Computed values

1. tetragonal Mg2ZrRu4Ge (magnesium zirconium ruthenium germanide) (space group No. 123): PBEsol lowest optical phonon at the zone centre (negative if imaginary) 97.11 cm⁻¹
2. rhombohedral intermetallic Au3NiSn3 (space group No. 148): r2SCAN volume 20 Å³ per atom
3. cubic intermetallic CrRuFeGa (space group No. 216): TM volume 12 Å³ per atom
4. hexagonal intermetallic NbAg2 (space group No. 191), +1.12% [0001]/[1-100] shear strain: r2SCAN density of states within about 0.2 eV of the Fermi level 0.287 states/eV per atom, mean Fermi velocity 5.173 10⁵ m/s, energy relative to the unstrained cell 0.253 meV/atom, shear stress 0.425 GPa
5. monoclinic KMgCuO2 (potassium magnesium copper oxide) (space group No. 13): PBEsol volume 16 Å³ per atom
6. cubic RhBiSe (rhodium bismuth selenide) (space group No. 198), pressurized to 6 GPa: PBEsol median energy of the optical transitions 1.937 eV
7. tetragonal intermetallic WCo2Pt (space group No. 119), ↑↓↑↓ spin stacking of (100) planes: PBEsol density of states within about 0.4 eV of the Fermi level 1.231 states/eV per atom, energy relative to the ferromagnetic start 24.72 meV per Co atom
8. rhombohedral HfAl3C3Si (space group No. 160): MACE-MPA-0 (machine-learned potential) volume 12 Å³ per atom
9. orthorhombic Pb3ZnSSe3 (space group No. 38), pressurized to 2 GPa: M11 computed band gap 5.0 eV
10. hexagonal intermetallic Ir10CuPd (space group No. 187): PBEsol (remark: doubtful) density of states within about 0.4 eV of the Fermi level 1.169 states/eV per atom
11. orthorhombic In4N2PSb (space group No. 38): HSE06 computed band gap 0.0 eV
12. tetragonal CsRbH2 (cesium rubidium hydride) (space group No. 123): PBEsol volume 24 Å³ per atom
13. Co2CuAl4 (space group R-3m): MACE-MPA-0 (machine-learned potential) volume 13 Å³ per atom
14. 6H-ZnS, -1.5% axial strain in the [11-20] direction: HSE06 (remark: doubtful: the cell may not be fully relaxed) volume 20 Å³ per atom [experimental value: unstrained ZnS (8-layer polytype, P63mc): volume 19.71 Å³/atom (diffraction)]
15. tetragonal SrLaF5 (strontium lanthanum fluoride) (space group No. 123): LDA hole mass (harmonic mean over directions) 2.305 m_e
16. trigonal Hf3ZrS7Se (space group No. 156): B3PW91 onset of strong absorption (10 per μm) 2.910 eV, reflectance at 589 nm 25.44 %, refractive index at 589 nm 3.035, extinction coefficient at 589 nm 0.000, refractive index at 193 nm 2.915, extinction coefficient at 193 nm 1.273
17. Au2Pb3 (space group P63/mmc), -0.5% biaxial strain in the (0001) plane: HSE06 computed band gap 0.0 eV
18. tetragonal La3RhSe2 (lanthanum rhodium selenide) (space group No. 139): TM density of states within about 0.2 eV of the Fermi level 0.812 states/eV per atom
19. monoclinic Sr2Ni2As2N (space group No. 12): r2SCAN-L (remark: doubtful: it includes the strain energy of another functional's geometry) energy of formation -0.7 eV per atom
20. rhombohedral Ti5Pt4NiGe5 (titanium platinum nickel germanide) (space group No. 160): SCAN+rVV10 (remark: doubtful: it includes the strain energy of another functional's geometry) energy of formation -1.1 eV per atom
21. Zn2InSn2 (space group I4/mmm): HSE06 volume 24 Å³ per atom
22. rhombohedral Cd2Zn3STe4 (space group No. 160): PBEsol bulk modulus 48 GPa
23. SrPt2GaAl (space group I-4m2): PBEsol elastic constant C33 146.0 GPa, elastic constant C44 38.70 GPa, Poisson's ratio (Hill average) 0.379, longitudinal speed of sound in a polycrystal 3.784 km/s, transverse speed of sound in a polycrystal 1.670 km/s, elastic Debye temperature 208.2 K
24. luzonite (Cu3AsS4), pressurized to 3 GPa: r2SCAN onset of strong absorption (10 per μm) 0.868 eV, reflectance at 589 nm 28.89 %, refractive index at 589 nm 3.138, extinction coefficient at 589 nm 0.727, refractive index at 193 nm 2.283, extinction coefficient at 193 nm 1.328 [experimental value: Cu3AsS4 (enargite, Pmn21) at ambient pressure: refractive index 2.93 (middle principal value)]
25. monoclinic Ba2Si3O8 (space group No. 4), +1.5% (001) biaxial strain, out-of-plane dimension fixed: HSEsol+SOC computed band gap 6.1 eV
26. orthorhombic Cd5HgSTe5 (space group No. 25): GW (G₀W₀@HSE06) computed band gap 1.3 eV
27. Hf2ZrGe2 (space group P4/mbm), on the lattice of Hf2VGe2: r2SCAN density of states within about 0.2 eV of the Fermi level 0.670 states/eV per atom, shear modulus (Hill average) 117.1 GPa, Young's modulus (Hill average) 295.1 GPa, elastic constant C11 405.1 GPa, elastic constant C12 142.0 GPa, elastic constant C13 129.0 GPa
28. tetragonal Pb2TiO4 (lead titanium oxide) (space group No. 139): GLLB-SC hole mass (harmonic mean over directions) 0.518 m_e
29. monoclinic Ba5SnS6 (barium tin sulfide) (space group No. 12), -1.5% equibiaxial strain in (100): PBEsol volume 30 Å³ per atom
30. rhombohedral NiCo4Ge2 (nickel cobalt germanide) (space group No. 166), +0.75% equibiaxial strain in (0001): HISS computed band gap 0.0 eV
31. monoclinic MgCuF6 (magnesium copper fluoride) (space group No. 12): MS-PBEl (remark: doubtful: it includes the strain energy of another functional's geometry) energy of formation -1.8 eV per atom
32. tetragonal intermetallic Co8Cu (space group No. 139): PET-OMat-S (machine-learned potential) shear modulus (Hill average) 84.77 GPa, Young's modulus (Hill average) 218.8 GPa, elastic constant C11 322.7 GPa, elastic constant C12 61.59 GPa, elastic constant C13 140.0 GPa, elastic constant C33 236.3 GPa